Calculated properties

crystal	symmetry	theory	result	measured
HfRu9	#51	r2SCAN meta-GGA	magnetization M 0.00 μB per atom	-
CsBe2(BO3)F2	R32	HSE06 hybrid DFT	calculated electronic band gap 7.68 eV	optical gap 8.23 eV (UV absorption edge)
TlCd2GaTe4	#40	r2SCAN meta-GGA	mean atomic volume 34.8 Å3/atom	-
LiCrSe2	#164	DFT (PBE)	heat of formation -0.85 eV per atom	-
KAl2Ge2	#62	r2SCAN meta-GGA	calculated electronic band gap 0.00 eV	-
Co3V2O8	R-3m	r2SCAN+rVV10	mass density 4.86 g/cm^3	Co3V2O8 (orthorhombic stable form, Cmce): density 4.69 g/cm³ (X-ray density, X-ray diffraction)
TcO(SeO3)	P21/m	r2SCAN+rVV10	mean atomic volume 12.2 Å3/atom	-
thallium hexachloroosmate (Tl2OsCl6)	#139	r2SCAN+rVV10	Tl s-orbital contribution to the top of the valence band 3 %	-